| formula | symmetry | method | mean atomic volume [Å3/atom] | measured |
|---|---|---|---|---|
| K2S | Fm-3m | MACE-MPA-0 (machine-learned potential) | 34.9 | volume = 33.65 Å³/atom (diffraction) |
| Ga2SSb2SeTe4 | P2/m | HSE06+D3(BJ) | 25.7 | - |
| AlCuPt2 | Cmmm | r2SCAN meta-GGA | 13.8 | - |
| Mg3O4Zn | P-6m2 | HSE06 hybrid DFT | 11.1 | - |